When CuAgB2Se4 [I-4] (+0.5% biaxial strain in the (001) plane) is calculated with hybrid DFT (HSE06), the calculated bandgap is 2.6 eV. We ran MS1 on Pb4SSe2Te [F222] and found that its calculated bandgap is 0.3 eV. When WAl8 [I4/mmm, tetragonal] is calculated with DFT (PBEsol), the calculated bandgap is 0.0 eV. When C3IN [P21/m, monoclinic] (same cell size and shape as C3BrN) is calculated with DSH, the calculated bandgap is 5.1 eV. We ran HSE12s on Li2MgGeS4 [I-4, tetragonal] and found that its calculated bandgap is 4.2 eV. Measurements on S (Fddd) at ambient pressure find a band gap of 2.5 eV. We ran HSE06+D3(BJ) on S [I4/mmm, tetragonal] (at 1 gigapascals) and found that its calculated bandgap is 0.0 eV. We ran r²SCAN0 on Sr2CaI6 [C2/m] and found that its calculated bandgap is 5.7 eV. We ran rev-vdW-DF2 on TiClI3 [P63mc, hexagonal] and found that its calculated bandgap is 1.7 eV. We ran SCAN on SnSiAs2 [I-42d] and found that its calculated bandgap is 0.0 eV. We ran hybrid DFT (HSE06) on FePd7 [Fm-3m, cubic] (+2.25% equibiaxial strain in (110), other strain components zero) and found that its calculated bandgap is 0.0 eV. When PbGe2SSe2 [P3m1, trigonal] is calculated with hybrid DFT (HSE06), the calculated bandgap is 0.3 eV. When MgSbTe2Cl [C2/m, monoclinic] is calculated with DFT (r2SCAN), the calculated bandgap is 1.5 eV. When NaYSSe [R3m, rhombohedral] is calculated with PBEsol+SOC, the calculated bandgap is 1.7 eV. As measured, unstrained NbSe2 (P-6m2) has a band gap of 0 eV (a metal, no gap). When NbSe2 [P63/mmc] (-1% biaxial strain in the (0001) plane) is calculated with r²SCAN+D3(BJ), the calculated bandgap is 0.0 eV. We ran hybrid DFT (HSE06) on Ba2CdO3 [I4/mmm] (on the lattice of Sr2CdO3) and found that its calculated bandgap is 3.3 eV. Experiment gives Y3GaO6 (Cmc21) at ambient pressure a band gap of 5.49 eV (powder, UV-visible absorption). We ran hybrid DFT (HSE06) on Y3GaO6 [Cmc21, orthorhombic] (at 5 gigapascals) and found that its calculated bandgap is 5.5 eV. We ran LAK on VPt7 [Fm-3m, cubic] (at 8 gigapascals) and found that its calculated bandgap is 0.0 eV. When Li2PtH6 [Fm-3m] (+2% uniaxial strain along [110], other dimensions held) is calculated with DD-RSH-CAM, the calculated bandgap is 4.6 eV. We ran DFT (PBEsol) on PtAuSe2 [P2/m, monoclinic] and found that its calculated bandgap is 0.0 eV. We ran vdW-DF2 on BiPOS2 [P4/nmm, tetragonal] (at 1 gigapascals) and found that its calculated bandgap is 0.4 eV. When Ga2Si4O11 [P-1, triclinic] (same cell size and shape as Al2Si4O11) is calculated with v2-sregTM, the calculated bandgap is 3.9 eV. We ran GW (G0W0 from PBE) on ZrSnS2Se2 [P3m1] (+2.4% biaxial strain in the (0001) plane) and found that its calculated bandgap is 1.3 eV. Experimentally, N2 (Pa-3) has an optical gap of 8.5 eV (film, 6 K, VUV absorption). When α-N [Pa-3, cubic] is calculated with GW (G0W0 from HSE06), the calculated bandgap is 14.2 eV. When Co4NiVS8 [R3m, rhombohedral] is calculated with r²SCAN+rVV10 (remark: doubtful: the gap is so narrow that the bands may be crossed or inverted), the calculated bandgap is 0.0 eV. When Cd2Zn2SeTe3 [Fmm2, orthorhombic] (Fmm2 site ordering) is calculated with LAK, the calculated bandgap is 1.4 eV. We ran hybrid DFT (HSE06) on Pb3Si3N8 [P-6, hexagonal] (under biaxial strain of +1.6% in the (0001) plane) and found that its calculated bandgap is 1.1 eV. We ran hybrid DFT (HSE06) on CrSn2 [P6222, hexagonal] (under biaxial strain of +0.75% in the (0001) plane) and found that its calculated bandgap is 0.0 eV. When KTiTe2 [R3m, rhombohedral] (same cell size and shape as KZrTe2) is calculated with TPSS, the calculated bandgap is 0.0 eV. When C2I4O2Pt2 [C2/c, monoclinic] is calculated with r²SCAN0, the calculated bandgap is 3.6 eV. As measured, unstrained ZnTiO3 (R-3) has a band gap of 3.1 eV. We ran HSEsol on ecandrewsite (ZnTiO3) (under biaxial strain of +1% in the (0001) plane) and found that its calculated bandgap is 4.7 eV. We ran DFT (LDA) on C5H5NS3 [P-1, triclinic] and found that its calculated bandgap is 1.6 eV. We ran DFT (r2SCAN) on Hg3Cd5S7Se [P3m1, trigonal] (same cell size and shape as Hg3Zn5S7Se) and found that its calculated bandgap is 0.8 eV.